Computed values

1. ordered Al0.5Ga0.5As (space group P4/mmm, No. 123): PET-OMat-S (machine-learned potential) ΔEf -0.09 eV atom⁻¹
2. cubic SrTiO3, neutral strontium monovacancy, calculated in a cell of 35 atoms: HSE06 calculated widest DOS gap near the Fermi level EF 2.845 eV, calculated E_LUMO − E_HOMO 0.000 eV, total magnetization of the cell 1.996 Bohr magnetons, maximum spin magnetic moment on a single atom 0.122 Bohr magnetons [lab value: undoped SrTiO3 (Pm-3m): band gap = 3.2 eV (298 K)]
3. Cs4Au7Sn2 (space group R-3m, No. 166): r2SCAN ΔEf -0.43 eV atom⁻¹
4. ordered Sc0.25Al0.25Ga0.5N (space group R3m, No. 160), ε_biaxial = +0.8%, strain plane (0001): HSE06 calculated widest DOS gap near the Fermi level EF 2.446 eV, calculated E_LUMO − E_HOMO 2.446 eV
5. Zr2SSe3 (space group Cm), sheet, 3 layers: PBE0@PBE calculated E_gap 2.03 eV
6. (11-20)-oriented CSi7 surface (space group P3m1, No. 156), t_film = 9.1 Å: PBEsol γ_surf 0.81 J/m^2
7. Sc (space group Fm-3m, No. 225): LDA density of states N(E) averaged over approximately EF ± 0.4 eV 1.679 states/eV per atom, GH 27.18 GPa, VRH-averaged elastic modulus E 70.68 GPa, elastic constant C11 80.32 GPa, elastic constant C12 48.23 GPa, elastic constant C44 38.69 GPa [lab value: Sc (α, close-packed hexagonal, P63/mmc): shear modulus = 29.1 GPa (300 K); Sc (α, hcp, P63/mmc): Young's modulus = 75.2 GPa (300 K)]
8. (010)-oriented Na3Ag2F5 surface (space group Immm, No. 71), t_film = 7.3 Å: HSE06@PBE ionization potential 6.66 eV
9. KNi2Se2 (space group I4/mmm): r2SCAN ΔEf -0.59 eV atom⁻¹
10. tetragonal SrC2, lanthanum incorporated on the strontium sublattice, substitution level 1/8: SevenNet-0+D3(BJ) (machine-learned potential) substitution energy -0.53 eV
11. Ga2ScAlO6 (space group P1): MACE-MPA-0 (machine-learned potential) ΔEf -2.67 eV atom⁻¹
12. Ta3S5Te (space group Cm), sheet, 1 layer: PBE+D3(BJ) ΔEf -0.92 eV atom⁻¹
13. ordered Ni3Ge0.5Si0.5 (space group P4/mmm, No. 123): PBE volume 11.1 Å^3/atom
14. Cs2O, slab cut parallel to the (11-20) plane, ≈8 Å thick, Cs → K substitution at the outermost Cs sites: HSE06@PBE E_vac − E_CBM 1.29 eV
15. Mg3CdH5F3 (space group Amm2, No. 38): PBEsol ΔEf -1.29 eV atom⁻¹
16. B4N3P (space group Cm), O substituting for N (site 2 of 3), 1 in 15: PBE density of states N(E) averaged over approximately EF ± 0.4 eV 0.177 states/eV per atom
17. Zr3RhCu2 (space group Cmmm), (100) surface, 9.1 Å film: PBEsol γ_surf 1.74 J/m^2
18. BiSbSeTe2 (space group P2/m, No. 10), isolated sheet, 1-layer: r²SCAN+D3(BJ) (remark: doubtful) hole effective mass (harmonic mean over directions) 0.268 m_e
19. ordered Hf0.25Zr0.5Ti0.25O2 (space group C222, No. 21): r²SCAN+rVV10 calculated E_gap 3.48 eV
20. Bi2S3 (space group R-3m, No. 166), isolated sheet, 2-layer: r²SCAN+D3(BJ) E_vac − E_CBM 5.23 eV
21. (010)-oriented SiGe2N4 surface (space group P21/m, No. 11), t_film = 6.0 Å: PBEsol ionization potential 6.24 eV
22. (11-20)-oriented Si2CGe surface (space group P3m1, No. 156), t_film = 8.5 Å: PBEsol WF 4.38 eV
23. (110)-oriented ordered Ba0.5Sr0.5O surface (space group P4/mmm, No. 123), t_film = 8.0 Å: PBEsol average nearest-neighbor distance 2.570 Å, distance between the top and bottom atomic planes of the slab 5.553 Å, shortest nearest-neighbor distance 2.461 Å
24. CuPd2PAs (space group Pmm2, No. 25): PBEsol cell length a 3.830 Å, b lattice parameter 4.097 Å, lattice parameter c 5.447 Å, crystallographic density Dx 7.427 g/cm^3, average nearest-neighbor distance 2.364 Å, Cu–neighbour distance averaged over the 6 closest atoms 2.517 Å
25. La2GeBr2 (space group R-3m, No. 166), isolated sheet, 1-layer: rev-vdW-DF2 ionization potential 4.89 eV
26. LiCu2Cd (space group P63/mmc, No. 194): PET-MAD-S 1.6 (machine-learned potential) (remark: without LO-TO splitting) highest-frequency Γ mode without LO–TO splitting 416 cm-1
27. ordered In0.5Ga0.5As0.5Sb0.5 (space group R3m, No. 160), neutral gallium-on-antimony antisite, relative to the pure elements, supercell of 28 atoms: PBEsol ΔEf 1.32 eV
28. (100)-oriented LaNiSi surface (space group I41md, No. 109), t_film = 8.4 Å: PBE calculated E_gap 0.00 eV [lab value: bulk LaNiSi (I41md): band gap = 0 eV (a metal, no gap)]
29. alpha-cristobalite SiO2 (space group P41212), neutral Li interstitial, 24-atom cell, O-rich: rSCAN (remark: doubtful: it includes the strain energy of another functional's geometry) ΔEf 1.64 eV
30. ordered Sn2.5Ge0.5C2 (space group I-4, No. 82): PBE volume 18.6 Å^3/atom
31. MnS2 (space group Pa-3), (001) surface, 5.4 Å film: PBE ionization potential 4.67 eV
32. (100)-oriented o-HfO2 surface (space group Pca21, No. 29), t_film = 10.4 Å: PBE E_vac − E_CBM 2.94 eV [lab value: HfO2 (phase not stated): electron affinity = 2.5 eV]